First-principles data

Compound, Symmetry, Case, Method, Atomic volume [Å³ per atom], experiment
hexagonal molybdenum dinitride, #187, under biaxial strain of +0.75% in the (0001) plane, DFT-LDA, 9.3, -
cubic triiron aluminide, #225, under biaxial strain of +2.4% in the (111) plane, HSE06 hybrid DFT, 13.0, -
rhombohedral Al5N3P2, #166, -, HSE06 hybrid DFT, 10.8, -
α-BFO, -, -0.5% axial strain in the [0001] direction, MACE-MPA-0 (machine-learned potential), 13.1, "unstrained BiFeO3 (R3c): volume = 12.40 Å³/atom (10 K, diffraction)"
monoclinic TiTaCu2, #10, -, SG4, 14.5, -
cubic Rb2PbZnF6, #225, at 2.5 GPa, DFT (PBEsol), 16.7, -
trigonal Sc2H2FBr3, #156, -, r2SCAN+D3(BJ), 16.8, -
monoclinic tetrachlorosilane, #15, at 3 GPa, rev-vdW-DF2, 22.6, -